We ran r2SCAN+rVV10 on Na1 S3 Tl1 (No. 36) and found that its computed electronic band gap is 1.10 eV.
When Ag1 Al1 Se4 Sn1 (No. 82) is calculated with HSE06 hybrid DFT, the computed electronic band gap is 2.09 eV. When Ag1 Al1 Se4 Sn1 (tetragonal) is measured, the band gap is 1.85 eV.
We ran HSE06 hybrid DFT on LaAgOTe (P4/nmm) and found that its computed electronic band gap is 2.40 eV.
We ran DD-RSH-CAM with spin-orbit coupling on Ge3 O12 Sc2 Sr3 (No. 230) and found that its computed electronic band gap is 7.01 eV.
When Ca3 O9 Sc4 (No. 155) is calculated with an optimally tuned hybrid, the computed electronic band gap is 6.58 eV.
We ran r2SCAN meta-GGA on Se1 Te2 (No. 186) and found that its computed electronic band gap is 0.69 eV.
We ran HSE06 hybrid DFT on In1 Sb1 Se1 (No. 62) and found that its computed electronic band gap is 1.18 eV.
We ran HSE06+D3 on Cu2 In2 S5 Zn1 (No. 21) and found that its computed electronic band gap is 1.62 eV.
When Cs2 Te3 (No. 36) is calculated with HSE06 hybrid DFT, the computed electronic band gap is 1.16 eV.
When BaMnS2 (Pnma) is calculated with r2SCAN meta-GGA, the computed electronic band gap is 2.09 eV.
We ran HSE06 with spin-orbit coupling on CuInP2Se6 (R-3) and found that its computed electronic band gap is 1.60 eV.
We ran HSE06 hybrid DFT on Tb2SbN (P4/nmm) (remark: 4f levels left out) and found that its computed electronic band gap is 0.00 eV.
When Al2 Ca1 Ge2 (No. 164) is calculated with vdW-DF-cx, the computed electronic band gap is 0.00 eV.
We ran DD-RSH-CAM with spin-orbit coupling on La3GaO6 (Cmc21) and found that its computed electronic band gap is 6.73 eV.
When Ga₂Te₃ (digallium tritelluride) (No. 9) is calculated with G0W0 with spin-orbit coupling, the computed electronic band gap is 1.44 eV. When Ga2Te3 (sphalerite, F-43m) is measured, the band gap is 1.35 eV (298 K).
When Bi1 Cu1 P2 S6 (No. 148) is calculated with HSE06 with spin-orbit coupling, the computed electronic band gap is 2.07 eV.
We ran r2SCAN meta-GGA on Cu3AsS4 (Pmn21) and found that its computed electronic band gap is 0.16 eV. When Cu3AsS4 (Pmn21) is measured, the band gap is 1.24 eV.
We ran HSE06 hybrid DFT on ordered ZnSe₀.₅S₀.₅ (No. 160) and found that its computed electronic band gap is 2.62 eV.
When K₂PbO₃ (potassium plumbate) (No. 193) is calculated with HSE06 hybrid DFT, the computed electronic band gap is 2.42 eV.
We ran r2SCAN meta-GGA on B1 Cs1 N2 Na2 (No. 139) and found that its computed electronic band gap is 3.03 eV.
When Cu2 Ge1 S2 Te2 Zn1 (No. 1) is calculated with HSE06 hybrid DFT, the computed electronic band gap is 1.15 eV.
We ran r2SCAN meta-GGA on F3 Na1 Pd1 (No. 62) and found that its computed electronic band gap is 2.06 eV.
We ran r2SCAN0 on BaY₂O₄ (barium yttrium oxide) (No. 62) and found that its computed electronic band gap is 5.94 eV.
When Sr2Cu2ZrSe5 (C2/m) is calculated with HSE06 hybrid DFT, the computed electronic band gap is 0.60 eV.
When Cd1 Cs1 La1 Te3 (No. 63) is calculated with HSE06 hybrid DFT, the computed electronic band gap is 2.41 eV.
When wurtzite CdSe (P63mc) is calculated with HSE06 hybrid DFT, the computed electronic band gap is 1.58 eV. Experiment gives it a band gap of 1.74 eV (hexagonal).
We ran r2SCAN meta-GGA on Ag1 F6 Ni1 (No. 2) and found that its computed electronic band gap is 0.52 eV.
When Sr3GeO (Pnma) is calculated with r2SCAN+rVV10, the computed electronic band gap is 0.54 eV.
When As1 P1 Sr3 (No. 14) is calculated with G0W0 with spin-orbit coupling, the computed electronic band gap is 1.37 eV.
We ran r2SCAN meta-GGA on CaZn(CO3)2 (R-3) and found that its computed electronic band gap is 4.80 eV.
We ran r2SCAN meta-GGA on PdAl (P213) and found that its computed electronic band gap is 0.00 eV.
We ran HSE06 hybrid DFT on Bi2 S2 Se1 (No. 62) and found that its computed electronic band gap is 1.89 eV.